* In2GaAlO6 (R3): DFT-PBEsol a 5.209 Å, lattice parameter c 13.59 Å
* Bi2O3 (R-3c), (0001) surface, 4.6 Å film: DFT-PBEsol calculated band gap E_g 1.89 eV [experiment: bulk Bi2O3 (α): band gap = 2.85 eV (indirect)]
* GaAlP2 (Pmc21): DFT-PBEsol a 3.848 Å, b-axis lattice constant 6.661 Å, lattice parameter c 6.334 Å
* orthorhombic GeLiNbO5 (Pnma), neutral Li-on-Nb antisite (LiNb), 32-atom simulation cell: DFT-PBEsol net spin magnetisation per cell 4 Bohr magnetons, largest local magnetic moment (spin contribution) 1.084 Bohr magnetons
* Sn3SiGeC3 (R3m): DFT-PBE density 5.852 g/cm^3, mean distance to the closest neighbouring atom 2.111 Å, a 7.267 Å, lattice parameter c 9.175 Å, average nearest-neighbor distance around Ge (CN = 4) 2.441 Å, average nearest-neighbor distance around C (CN = 4) 2.199 Å
* tetragonal Mo2Zr (I4_1/amd), substitutional Nb on the Zr site (NbZr), doped at 1 in 8, biaxially strained by -0.8% in the (001) plane: PET-MAD-S 1.6 (machine-learned potential) substitutional energy 0.49 eV
* rhombohedral BiSbSe2Te (R3m): DFT (LDA) calculated direct gap E_g,dir 0.244 eV [experiment: BiSbSe2Te (tetradymite solid solution, R-3m): band gap = 0.3 eV (77 K, scanning tunneling spectroscopy)]
* monoclinic ordered Cd0.8Hg0.2S (Cm), neutral missing S atom (VS) (site 4 of 5), 30-atom simulation cell: DFT-PBE calculated largest spacing between adjacent energy levels near the Fermi level 1.357 eV, calculated energy gap between occupied and unoccupied states 1.357 eV
* tetragonal AgGa2Hf (P4/mmm), substitutional Pt on the Ag site (PtAg), x_Pt = 12.5%: DFT-PBE D(E) averaged from about 0.4 eV below to about 0.4 eV above E_F 0.377 states/eV per atom
* hexagonal ordered Ta0.25Nb0.75C (P-6m2), substitutional Hf on the Nb site (HfNb) (site 2 of 2), site fraction 1/12: DFT-PBEsol (remark: doubtful) substitutional energy -0.50 eV
* Li4SeS (P4/mmm): PW91 calculated band gap E_g 2.96 eV
* chlorargyrite (AgCl), (001) slab, t_film = 21.8 Å: r²SCAN+rVV10 calculated band gap E_g 1.42 eV [experiment: bulk AgCl (Fm-3m): band gap = 3.33 eV]